Computed values

* Ra$_3$TeF$_4$ (space group P4/mmm): r2SCANh formation energy per atom -3.6 eV per atom
* ordered BiI$_{1.5}$Cl$_{1.5}$ (space group Fdd2): HSE06 computed direct gap E$_g$^dir 3.54 eV
* Cr$_3$WO$_8$ (space group P2): r2SCAN+U magnetic moment 0.7 μB/atom
* HgCdSe2 (space group Pna21): HSE06 computed direct gap E$_g$^dir 0.72 eV
* ordered SrI$_{0.5}$Cl$_{1.5}$ (space group P3m1): HSE06+D3 computed direct gap E$_g$^dir 5.60 eV, volumetric mass density 3.59 g/cm3, energy above the convex hull of competing phases 63 meV per atom
* A-site-ordered perovskite LuCu$_3$Fe$_4$O$_{12}$: r2SCAN+U formation energy per atom -1.6 eV per atom
* NaScIn$_2$F$_6$ (space group Fm$\bar{3}$m): r2SCAN volumetric mass density 4.34 g/cm3, crystal binding energy relative to isolated atoms 4.52 eV per atom
* MnFeO4 (space group Cmmm): r2SCAN+U magnetic moment 0.0 μB/atom
* Zr$_5$GaSb$_3$ (space group Cmcm): r2SCAN volumetric mass density 7.61 g/cm3, energy above the convex hull of competing phases 119 meV per atom, crystal binding energy relative to isolated atoms 5.08 eV per atom, electronic density of states at the Fermi level N(E$_F$) 0.35 per eV per atom
* Li$_8$PaO$_6$ (space group R$\bar{3}$): r2SCAN+rVV10 formation energy per atom -2.4 eV per atom
* MnPt (space group P4/mmm), transition: Néel: PBE linear response, Monte Carlo Néel temperature from linear-response theory 915 K; vs experiment: Néel temperature = 970 K
* Te$_2$Br$_6$ (space group C2/m): rev-vdW-DF2 atomic volume 36 Å^3/atom
* Hf2MoRe3 (space group Amm2): r2SCAN magnetic moment 0.0 μB/atom
* RaTiO$_3$ (space group P4mm): r2SCANh magnetic moment 0.0 μB/atom
* Na$_2$MnS$_6$ (space group R$\bar{3}$): r2SCAN magnetic moment 0.0 μB/atom
* half-Heusler TaIrSn: HSE06 computed direct gap E$_g$^dir 2.33 eV; vs experiment: smallest direct gap = 2.4 eV (powder, diffuse reflectance)
* Fe$_5$(OH)$_3$F$_7$ (space group P1): r2SCAN+U magnetic moment 0.2 μB/atom
* lead dioxide (space group P$\bar{3}$m1): r2SCAN+rVV10 atomic volume 14 Å^3/atom; vs experiment: PbO2 (P42/mnm): volume = 13.87 Å³/atom (diffraction)
* BaFe2P2 (space group I4/mmm): r2SCAN maximum on-site magnetic moment 2.55 Bohr magnetons, saturation magnetisation μ_0M_s 0.00 T, magnitude of the spin polarisation of the Fermi-level density of states 0.0 %, energy of the lowest non-ferromagnetic order relative to the ferromagnetic state -205 meV per magnetic atom
* AgNiCo3O8 (space group C2/m): r2SCAN+U gravimetric capacity when filled with Li 56 mAh/g, average Li insertion potential 4.06 V
* Ti$_5$SiAs$_2$ (space group I4/mcm): r2SCAN computed electronic band gap 0.0 eV
* K$_2$NiF$_5$ (space group P4/mmm): r2SCAN atomic volume 16 Å^3/atom
* Mn2Fe4BP2 (space group Amm2): PBE magnetic moment 1.4 μB/atom
* Pb$_3$HgS$_4$ (space group Amm2): PBEsol atomic volume 26 Å^3/atom